{"compound": "vacancy-ordered double perovskite Cs2SnCl6", "observed": "a = 10.355 Å (powder, diffraction)", "method": "DFT (r2SCAN)", "lattice constant a [Å]": 10.46, "density [g/cm³]": 3.469, "mean distance to the nearest neighbour [Å]": 2.731, "mean distance from Cl to its nearest neighbour [Å]": 2.454}
{"compound": "Ti3AlC", "space_group": "Pm-3m", "method": "DFT (LDA)", "density of states within about 0.4 eV of the Fermi level [states/eV per atom]": 0.652}